DFT results

compound & symmetry & case & method & volume per atom [A^3/atom] & lab value \\
\hline
HfN₂Ti & P4/mmm & (100) in-plane biaxial strain of +0.5% & PET-OMat-S (machine-learned potential) & 10.8 & - \\
Hf4CN2 & I-4m2 & - & DFT-PBE & 13.7 & - \\
GeSi3 & C2 & - & GFN1-xTB (tight binding) & 23.7 & - \\
S₂SeTe₂Zn₅ & C222₁ & - & MACE-MPA-0 (machine-learned potential) & 24.5 & - \\
columbite-type stannic oxide & - & (010) in-plane biaxial strain of +1% & DFT-PBEsol & 12.1 & unstrained SnO2 (P42/mnm): volume 11.97 Å³/atom (diffraction) \\
SnTe & P63/mmc & started as NiAs type & PET-OMAD-S (machine-learned potential) & 31.6 & SnTe (Fm-3m): volume 31.11 Å³/atom (diffraction) \\
K₂S₅Si₃Sr₈ & Fmm2 & under 1 GPa & DFT-r2SCAN & 29.0 & - \\
ScSbO4 & Cmmm & - & PET-OMat-S (machine-learned potential) & 12.3 & - \\
perovskite cadmium metastannate & - & +2.25% axial strain in the [010] direction & PET-OMat-S+D3(BJ) (machine-learned potential) & 12.6 & - \\
Cu₃Sn & Pmmn & (001) in-plane biaxial strain of +1.6% & MACE-MPA-0 (machine-learned potential) & 14.6 & unstrained Cu3Sn (Pmmn): volume 14.05 Å³/atom (diffraction) \\
SSeTi & P3̄m1 & - & rev-vdW-DF2 & 20.8 & - \\
epsilon-iron monosilicide & - & (111) in-plane biaxial strain of +2% & DFT-PBE & 11.3 & - \\
RuSiV & F4̄3m & - & DFT (LDA) & 14.9 & - \\
thortveitite-type YDS & - & +2% axial strain in the [001] direction & PET-OMat-S (machine-learned potential) & 13.4 & unstrained Y2Si2O7 (C2/m): volume 12.91 Å³/atom (100 K, diffraction) \\
HfSi₄Ta₂Zr & Pmm2 & (001) in-plane biaxial strain of -1% & DFT-r2SCAN & 16.8 & - \\
K₂Se₄SiZn & I4̄ & - & DFT-PBE & 29.2 & - \\